Simulation summary

| Compound | Symmetry | System | Method | Remark | Result | measured |
|---|---|---|---|---|---|---|
| ordered Mo₀.₅W₀.₅Pt₂ | C2/m, No. 12 | - | RPA@r2SCAN | - | mixing energy relative to WPt₂ and MoPt₂ in the Immm structure 2.609 meV per atom | - |
| Cu₂Bi₂O₂SSe | P4mm, No. 99 | - | SOGGA | - | computed smallest direct gap 0.471 eV | BiCuOS0.5Se0.5 (alloy, P4/nmm): band gap 0.89 eV (infrared diffuse reflectance) |
| Ni₄ZnO₅ | C2/m, No. 12 | Zn_Ni⁰ (site 1 of 2), 30-atom cell, chemical potentials of the pure elements | r2SCAN | not the ground state | defect formation energy -0.92 eV | - |
| (110)-oriented AuAl surface | I4/mcm, No. 140 | 12.3 Å thick | r2SCAN | - | surface formation energy 0.77 J m-2 | - |
| (101)-oriented Y₅PdIn₄ surface | P4/mmm, No. 123 | 6.9 Å thick | PBEsol | - | work function 3.61 eV | - |
| YNi3Ga2 | P6/mmm | Sc substituting for Y (6-fold site), 1 in 6 | r2SCAN | - | density of states within about 0.4 eV of the Fermi energy 0.523 states/eV per atom | - |
| Pt2Cu | P3m1 | - | MS-B86bl | - | density of states within about 0.4 eV of the Fermi energy 0.821 states/eV per atom | - |
| La₃BiO₃ | C2/m, No. 12 | Hf_La (site 1 of 3), sublattice concentration 1/18 | r2SCAN+rVV10 | - | M_tot per cell 1 μ_B; highest spin moment of any atom 0.039 μ_B | - |
| NbWCo₄ | F4̄3m, No. 216 | - | HSE06 | doubtful: the cell and its end members may not have kept one structure | mixing energy relative to NbCo₂ and WCo₂ in the Fd3̄m structure -225.8 meV per atom | - |
| Ge₂PtS₂Te₂ | C2/m, No. 12 | sheet, layer count 1 | rVV10 | - | cleavage energy 0.45 J m-2 | - |
| (112̄0)-oriented In₃Te₂ surface | R3̄m, No. 166 | 4.3 Å thick | HSE06 | doubtful | computed smallest direct gap 0.519 eV | - |
| Ti₃Mo | Fm3̄m, No. 225 | - | PBEsol | doubtful: the cell and its end members may not have kept one structure | alloy formation energy referenced to the Im3̄m phases of molybdenum and titanium -78.71 meV per atom | - |
| Ni₆Zn₂C | P4/mmm, No. 123 | P_C, sublattice concentration 1/4 | PBEsol | - | cell length a 3.793 Å; c 6.803 Å; average nearest-neighbor distance at the 6-coordinate dopant site 2.087 Å; per-atom volume change ΔV/V_0 3.251 % | - |
| ordered W₁.₅Mo₁.₅Pt | P4mm, No. 99 | Mn_W (next to 2 Mo, 4 Pt and 6 W), sublattice concentration 1/12 | LDA | - | density of states within about 0.4 eV of the Fermi energy 0.849 states/eV per atom; DOS spin polarization near E_F -2.25 %; M_tot per cell 1.47 μ_B; highest spin moment of any atom 1.634 μ_B | - |
| PdCuSn₄ | Fmmm, No. 69 | Ag_Cu, sublattice concentration 1/4 | LDA | - | density of states within about 0.4 eV of the Fermi energy 0.406 states/eV per atom | - |
| (100)-oriented Pt₂NiZn surface | I4/mmm, No. 139 | 3.9 Å thick | HSE06 | doubtful: it includes the strain energy of another functional's geometry | surface formation energy 1.92 J m-2 | - |
| (101̄1)-oriented ilmenite-type MgGeO₃ surface | R3̄, No. 148 | 16.4 Å thick | HSE06 | - | computed smallest direct gap 4.351 eV | bulk MgGeO3 (Pbca): optical gap 5.68 eV (polycrystal, 295 K, diffuse reflectance) |
| Cd₂HgSe₃ | R3, No. 146 | Mg_Cd (site 2 of 2), sublattice concentration 1/8 | LDA | doubtful: it includes the strain energy of another functional's geometry | substitutional energy -1.39 eV | - |
| Ca2PtNiN | P4/mmm | Pd substituting for Pt, 1 in 6 | SG4 | - | substitutional energy 0.25 eV | - |
| (100)-oriented Sb₆S₂Te₇ surface | C2/m, No. 12 | 8.3 Å thick | HSE06 | - | VBM depth below vacuum 5.10 eV | - |
| Cu₂SnS₃ | Fdd2, No. 43 | - | PBEsol | - | formation energy per atom -0.37 eV/atom | Cu2SnS3 (phase not stated): formation enthalpy -242.6 kJ/mol (298 K, EMF) |
| Pt₁₂Ni₃Cu | P4/mmm, No. 123 | - | EAM (force field) | - | arithmetic mean of the Voigt and Reuss shear moduli 74.46 GPa; E_VRH 204.2 GPa; C11 332.1 GPa; C12 231.0 GPa; C13 230.9 GPa; C33 331.8 GPa | - |
| (010)-oriented Y₆P₅As surface | C2/m, No. 12 | 11.9 Å thick | PBEsol | - | density of states within about 0.2 eV of the Fermi energy 0.194 states/eV per atom | - |
| (001)-oriented YNiGa₂ surface | Cmcm, No. 63 | 9.9 Å thick | r2SCAN | - | density of states within about 0.2 eV of the Fermi energy 0.723 states/eV per atom | - |
| ordered WSe₀.₅Te₁.₅ | P3̄m1, No. 164 | Teᵢ⁰, 48-atom cell, chemical potentials of the pure elements | mBEEF | doubtful: it includes the strain energy of another functional's geometry | defect formation energy 2.56 eV | - |
| Zr₂S₃ | R3̄, No. 148 | - | HISS | - | computed bandgap energy 0.00 eV | - |
| Mg3La3Au2In | P31m | Al substituting for Mg, 1 in 9 | HISS | - | density of states within about 0.4 eV of the Fermi energy 0.562 states/eV per atom | - |
| NbPd₂Al₃ | P4/mmm, No. 123 | - | PET-OMat-S (machine-learned potential) | - | C44 87.72 GPa; Poisson's ratio (Hill) 0.322; longitudinal sound speed in the polycrystalline material 5.666 km/s; transverse acoustic velocity v_T in polycrystalline form 2.905 km/s; Debye temperature (elastic) 390.1 K | - |
| SrCa3Rh | P-1 | - | PBEsol | - | formation energy per atom -0.19 eV/atom | - |
| CuAg₃Si₂S₂Se₄ | P1, No. 1 | - | r2SCAN | - | electron effective mass m* 0.18 m_0 | - |
| La3InGe | Fmmm | (110) surface, 5.8 Å film | PBEsol | - | surface formation energy 1.12 J m-2 | - |
| Ag2FeSnS4 | Pmn21 | - | r2SCAN | not the ground state | magnetic moment 0.50 μB per atom | - |